Simulation summary

Formula  Symmetry  System  Theory  Result  experiment
BaPbZrNbO6  P4/nmm  -  DFT (PBEsol)  density 7.466 g/cm³; mean distance to the nearest neighbour 2.197 Å; lattice constant a 5.813 Å; lattice constant c 8.222 Å  -
antiperovskite Cu3AgN  -  -  DFT (PBEsol)  density 8.837 g/cm³; mean distance to the nearest neighbour 2.104 Å; lattice constant a 3.887 Å; mean distance from the Cu site to its 2 nearest neighbours 1.943 Å  Cu3AgN (Pm-3m): a = 3.98 Å (film, X-ray diffraction)
LiAg3O2  R-3m  -  DFT (PBE)  density 5.995 g/cm³; mean distance to the nearest neighbour 1.943 Å; lattice constant a 6.689 Å; lattice constant c 7.775 Å; mean distance from the Li site to its 2 nearest neighbours 1.798 Å  LiAg3O2 (Ibam): density 7.04 g/cm³
W2TaGeSi5  Cm  -  DFT (PBE)  density 9.805 g/cm³; mean distance to the nearest neighbour 2.647 Å; lattice constant a 8.683 Å; lattice constant b 3.263 Å; lattice constant c 9.830 Å; β of the conventional cell 112.1 °  -
InGaTe3  P63/mmc  -  DFT (PBE)  density 5.670 g/cm³; mean distance to the nearest neighbour 2.857 Å; lattice constant a 4.621 Å; lattice constant c 17.97 Å; mean distance from the Te site to its first shell of neighbours 2.947 Å  -
BaCaRu2O6  P4/mmm  -  DFT (PBE)  density 6.252 g/cm³; mean distance to the nearest neighbour 2.138 Å; lattice constant a 3.987 Å; lattice constant c 7.947 Å; mean distance from the Ca site to its 12 nearest neighbours 2.753 Å  -
Cd2SSe  P-4m2  P-4m2 order with 33% unlike pairs  r2SCAN meta-GGA  density 5.139 g/cm³; mean distance to the nearest neighbour 2.592 Å  -
witherite (BaCO3)  Pnma  -  DFT (PBEsol)  density 4.405 g/cm³; mean distance to the nearest neighbour 1.580 Å; lattice constant a 6.334 Å; lattice constant b 5.292 Å; lattice constant c 8.878 Å; mean distance from the Ba site to its 12 nearest neighbours 2.887 Å  density 4.3 g/cm³ (witherite), a = 6.434, b = 5.315, c = 8.904 Å (diffraction, on the paper's own axes)
GeBi4Te7  P-3m1  -  rev-vdW-DF2  density 7.476 g/cm³; mean distance to the nearest neighbour 3.082 Å; lattice constant a 4.389 Å; lattice constant c 23.98 Å; mean distance from the Ge site to its 6 nearest neighbours 3.024 Å  density 7.61 g/cm³ (hexagonal), a = 4.36 Å (GeSb4Te7 type, trigonal)
CsKAgTlCl6  P4/nmm  -  DFT (PBEsol)  density 4.094 g/cm³; mean distance to the nearest neighbour 2.803 Å; lattice constant a 7.389 Å; lattice constant c 10.35 Å; mean distance from the Tl site to its 6 nearest neighbours 2.620 Å  -
PbO-type iron(II) telluride  -  -  rev-vdW-DF2  density 7.208 g/cm³; mean distance to the nearest neighbour 2.566 Å; lattice constant a 3.620 Å; lattice constant c 6.451 Å; mean distance from the Te site to its 4 nearest neighbours 2.573 Å  density 6.8 g/cm³, a = 3.82, c = 6.29 Å (295 K, powder X-ray diffraction)
TiMo3S5Te3  P3m1  -  rev-vdW-DF2  density 5.953 g/cm³; mean distance to the nearest neighbour 2.542 Å; lattice constant a 3.274 Å; lattice constant c 26.40 Å; mean distance from the Ti site to its 6 nearest neighbours 2.789 Å  -
In2MoO6  P42/mnm  -  DFT (PBE)  density 6.117 g/cm³; mean distance to the nearest neighbour 1.984 Å; lattice constant a 4.875 Å; lattice constant c 9.630 Å; mean distance from the In site to its 6 nearest neighbours 2.186 Å  -
PbSrTi2O6  Amm2  -  DFT (PBEsol)  density 6.688 g/cm³; mean distance to the nearest neighbour 2.021 Å; lattice constant a 7.796 Å; lattice constant b 5.544 Å; lattice constant c 5.590 Å; mean distance from the Pb site to its 12 nearest neighbours 2.807 Å  -
TiSi3O8  P3  -  DFT (PBEsol)  density 2.036 g/cm³; mean distance to the nearest neighbour 1.634 Å; lattice constant a 5.243 Å; lattice constant c 8.912 Å; mean distance from the Ti site to its 4 nearest neighbours 1.799 Å  -
PtS2  Pa-3  -  DFT (PBEsol)  density 8.746 g/cm³; mean distance to the nearest neighbour 2.390 Å; lattice constant a 5.817 Å; mean distance from the Pt site to its 6 nearest neighbours 2.390 Å  PtS2 (P-3m1): density 7.66 g/cm³ (298 K)
lutetium monosulfide  F-43m  -  DFT (PBEsol)  density 6.730 g/cm³; mean distance to the nearest neighbour 2.550 Å; lattice constant a 5.890 Å; shortest distance from Lu to another atom 2.550 Å  -
TiReS2Te2  P-6m2  -  PBE+D3(BJ)  density 7.262 g/cm³; mean distance to the nearest neighbour 2.577 Å; lattice constant a 3.382 Å; lattice constant c 12.78 Å; mean distance from the Ti site to its 6 nearest neighbours 2.741 Å  -
FeVAs2  P-3m1  -  DFT (PBEsol)  density 7.442 g/cm³; mean distance to the nearest neighbour 2.408 Å; lattice constant a 3.328 Å; lattice constant c 5.968 Å; mean distance from the Fe site to its 6 nearest neighbours 2.382 Å  -
KYCoO3  Imm2  -  DFT (PBEsol)  density 5.136 g/cm³; mean distance to the nearest neighbour 2.022 Å; lattice constant a 3.440 Å; lattice constant b 3.727 Å; lattice constant c 11.85 Å; mean distance from the Co site to its 4 nearest neighbours 1.884 Å  -
zinc-blende FeN  F-43m  +0.8% uniaxial strain along [110]  DFT (PBEsol)  density 6.362 g/cm³; mean distance to the nearest neighbour 1.807 Å; shortest distance from Fe to its first shell of neighbours 1.807 Å; longest distance from Fe to its first shell of neighbours 1.811 Å; mean transverse strain -0.291 %  -
Y3Sc4N7  R-3m  ordered R-3m structure with 43% unlike-atom pairs  r2SCAN meta-GGA  density 5.059 g/cm³; mean distance to the nearest neighbour 2.318 Å; lattice constant a 3.306 Å; lattice constant c 56.66 Å  -
MoMnO4  Cmmm  -  DFT (PBEsol)  density 5.967 g/cm³; mean distance to the nearest neighbour 1.905 Å; lattice constant a 6.424 Å; lattice constant b 6.611 Å; lattice constant c 2.816 Å; mean distance from the Mo site to its 6 nearest neighbours 1.973 Å  MoMnO4 (C2/m): density 4.05 g/cm³
HgGaTe2  P-6m2  -  PBE+D3(BJ)  density 6.539 g/cm³; mean distance to the nearest neighbour 2.682 Å; lattice constant a 4.426 Å; lattice constant c 15.74 Å; mean distance from the Hg site to its 4 nearest neighbours 2.791 Å  HgGaTe2 (tetragonal): density 7.3 g/cm³